{"compound": "Ag4LiSb2", "space_group": "No. 166", "method": "PET-MAD-S 1.6 (machine-learned potential)", "remark": "without LO-TO splitting", "highest zone-center phonon [cm⁻¹]": 248}
{"compound": "HfO6Pb2Ti", "space_group": "No. 25", "method": "r²SCAN", "remark": "without LO-TO splitting", "highest zone-center phonon [cm⁻¹]": 729}
{"compound": "NbO5W", "space_group": "No. 107", "method": "MACE-MPA-0 (machine-learned potential)", "remark": "without LO-TO splitting", "highest zone-center phonon [cm⁻¹]": 848}
{"compound": "ordered In0.5Ga0.5Se", "space_group": "No. 164", "method": "r2SCAN+rVV10", "remark": "without LO-TO splitting", "highest zone-center phonon [cm⁻¹]": 273}
{"compound": "neodymium monoselenide", "space_group": "No. 225", "system": "using the NdTe cell parameters", "method": "PBE+U", "remark": "without LO-TO splitting", "highest zone-center phonon [cm⁻¹]": 106}
{"compound": "gallium monotelluride", "system": "two-dimensional (2D) nanosheet", "method": "DFT-LDA", "remark": "without LO-TO splitting", "highest zone-center phonon [cm⁻¹]": 292}
{"compound": "ordered Sc0.5Ga0.5N", "space_group": "No. 156", "system": "(11-20) in-plane biaxial strain of +2%, no out-of-plane cell relaxation", "method": "GGA-PBE", "remark": "without LO-TO splitting", "highest zone-center phonon [cm⁻¹]": 576}
{"compound": "C2SiTi", "space_group": "No. 115", "method": "GGA-PBE", "remark": "without LO-TO splitting", "highest zone-center phonon [cm⁻¹]": 752}
{"compound": "GaAlAs2", "space_group": "Pmc21", "method": "GGA-PBEsol", "remark": "without LO-TO splitting", "highest zone-center phonon [cm⁻¹]": 359}
{"compound": "NaH", "space_group": "Fm-3m", "method": "GGA-PBE", "remark": "without LO-TO splitting", "highest zone-center phonon [cm⁻¹]": 497, "expt.": "highest zone-centre phonon = 500.3 cm⁻¹ (powder, zone-centre TO phonon)"}
{"compound": "GeO6PbZn2", "space_group": "No. 146", "method": "GGA-PBE", "remark": "without LO-TO splitting", "highest zone-center phonon [cm⁻¹]": 589}
{"compound": "barium sulphite", "space_group": "No. 11", "method": "GGA-PBEsol", "remark": "without LO-TO splitting", "highest zone-center phonon [cm⁻¹]": 929}
{"compound": "niobium iron antimonide", "space_group": "No. 216", "method": "GGA-PBE", "remark": "without LO-TO splitting", "highest zone-center phonon [cm⁻¹]": 260}
{"compound": "Cd2Te3Zn", "space_group": "No. 119", "method": "bond-order (force field)", "remark": "without LO-TO splitting", "highest zone-center phonon [cm⁻¹]": 234}
{"compound": "BIn3N4", "space_group": "No. 6", "method": "GFN1-xTB (tight binding)", "remark": "without LO-TO splitting", "highest zone-center phonon [cm⁻¹]": 895}
{"compound": "tetragonal tungsten silicide", "system": "uniaxial [100] strain of -1%", "method": "GGA-PBEsol", "remark": "without LO-TO splitting", "highest zone-center phonon [cm⁻¹]": 450, "expt.": "WSi2 (I4/mmm): highest zone-centre phonon = 450 cm⁻¹ (film, Raman scattering)"}